## CsHgInBr6 (P312)
r²SCAN results
wavenumber of the lowest-lying optical phonon at the Brillouin zone centre (negative if imaginary): 29.01 cm^-1
orientationally averaged electronic relative permittivity ε_r,∞: 3.135
mean long-wavelength refractive index: 1.770

## 10H-SiC (P3m1), +1% uniaxial strain along [0001]
GFN1-xTB (tight binding) results
theoretical E_gap: 2.3 eV
expt.: unstrained SiC (hexagonal, P63mc): band gap 3.26 eV

## Y3Ru2Ni (P4/mmm), +2% biaxial strain in the (110) plane, other dimensions held
SevenNet-0 (machine-learned potential) results
remark: without LO-TO splitting
highest-frequency Γ mode without LO–TO splitting: 183 cm^-1

## Pb2Sb2O4BrCl (Amm2)
rSCAN results
direction-averaged hole mass m_h (harmonic mean): 2.152 mₑ

## MgPt2Sn (I4/mmm)
MACE-MPA-0 (machine-learned potential) results
remark: doubtful: it relaxed to a cell whose proportions differ from the given one's by over 8%
atomic volume: 17 Å³ per atom

## MnO (P6_3mc)
HSE results
remark: not the ground state; doubtful
theoretical E_gap: 0.3 eV
expt.: MnO (Fm-3m): band gap 3.7 eV

## Co3IrSb4Te4 (R3)
r²SCAN results
electron effective mass m*: 1.74 mₑ

## Ag2TeI4 (I4/m), -1.6% biaxial strain in the (100) plane
GFN1-xTB (tight binding) results
remark: without LO-TO splitting
highest-frequency Γ mode without LO–TO splitting: 170 cm^-1

## InBP2 (R3m)
PET-OMAD-S (machine-learned potential) results
elastic constant C44: 45.52 GPa
Poisson's ratio from the Hill-averaged bulk and shear moduli: 0.284
Vickers hardness predicted by an empirical model: 6.724 GPa
isotropic aggregate V_P: 5.795 km s⁻¹
polycrystalline transverse sound velocity: 3.185 km s⁻¹
Debye temperature from elastic constants: 405.3 K

## BaCu2Al (R-3m)
HSE results
theoretical E_gap: 0.0 eV

## CO2 (P4_2/mnm), at 6 GPa
HSE06+D3 results
ΔV/V: -26.40 %

## SrCaPt2Al (Imm2)
rev-vdW-DF2 results
DOS within ~0.2 eV of E_F: 0.396 states/eV per atom

## Ti3Pb (P63/mmc)
optB88-vdW results
atomic volume: 19 Å³ per atom

## CaHgO2 (R-3m), +1.5% uniaxial strain along [11-20]
DD-r2SCANH results
theoretical E_gap: 4.8 eV

## Zn5S4Te (R3m)
PET-MAD-S 1.6 (machine-learned potential) results
remark: without LO-TO splitting
highest-frequency Γ mode without LO–TO splitting: 336 cm^-1

## InGa4N5 (R3m)
r²SCAN results
theoretical E_gap: 1.0 eV
expt.: InGa4N5 (alloy, P63mc): band gap 2.58 eV (film, 51 nm, band-edge photoluminescence peak)

## Au2P2SeS3 (Cm)
HSE06+D3(BJ) results
remark: doubtful: it includes the strain energy of another functional's geometry
E_form: -0.1 eV/atom

## LaAlO3 (P2_1/m)
PET-OMAD-S (machine-learned potential) results
remark: doubtful: it relaxed to a cell whose proportions differ from the given one's by over 8%
K_0: 85 GPa
expt.: LaAlO3 (R-3c): bulk modulus 195.8 GPa (average of Carpenter et al.'s measured elastic constants)

## Ir2Te (P63/mmc)
r²SCAN results
DOS within ~0.2 eV of E_F: 0.850 states/eV per atom

## CsKNaH2F (I4mm)
r²SCAN results
atomic volume: 23 Å³ per atom

## NbV3C4 (Pmm2)
HSE results
remark: without LO-TO splitting
highest-frequency Γ mode without LO–TO splitting: 717 cm^-1

## LuAt3 (Cmcm)
PET-MAD-S 1.6+D3(BJ) (machine-learned potential) results
wavenumber of the lowest-lying optical phonon at the Brillouin zone centre (negative if imaginary): 28.27 cm^-1

## Ag2SnTeO6 (R3)
HSE results
ρ: 6.594 g/cc
mean NN distance: 2.038 Å
a-axis lattice constant: 5.368 Å
c-axis length: 16.89 Å
average nearest-neighbor distance at the 6-coordinate Sn site: 2.069 Å

## SrMg2Al2 (I4/mmm)
PET-MAD-S 1.6 (machine-learned potential) results
elastic constant C11: 56.28 GPa
elastic constant C12: 9.60 GPa
elastic constant C13: 33.14 GPa
elastic constant C33: 60.05 GPa
elastic constant C44: -249.8 GPa

## Mn2Fe (C2/c)
MEAM (force field) results
arithmetic mean of the Voigt and Reuss shear moduli: 38.07 GPa
aggregate Young's modulus Y (VRH): 104.9 GPa
Poisson's ratio from the Hill-averaged bulk and shear moduli: 0.378
isotropic aggregate V_P: 5.078 km s⁻¹
polycrystalline transverse sound velocity: 2.250 km s⁻¹
Debye temperature from elastic constants: 328.4 K

## Cs2NaNbSe4 (I-42m)
HSE results
electron effective mass m*: 0.79 mₑ

## In2S2Te (I4_1md)
AM05 results
E_form: -0.5 eV/atom

## NbMo2CN2 (Amm2)
GGA-PBEsol results
remark: without LO-TO splitting
highest-frequency Γ mode without LO–TO splitting: 654 cm^-1

## GaAsO3 (R3m)
GGA-PBEsol results
direction-averaged hole mass m_h (harmonic mean): 1.571 mₑ
elastic constant C11: 219.1 GPa
elastic constant C12: 125.6 GPa
elastic constant C13: 34.06 GPa
elastic constant C33: 130.7 GPa

## Y2SSe2 (Immm), -1.5% biaxial strain in the (100) plane
MS2 results
theoretical E_gap: 1.5 eV

## La2Sc (Cmcm)
r2SCAN+SOC results
atomic volume: 33 Å³ per atom

## Sc2Se2Te (Immm)
HISS results
remark: without LO-TO splitting
highest-frequency Γ mode without LO–TO splitting: 270 cm^-1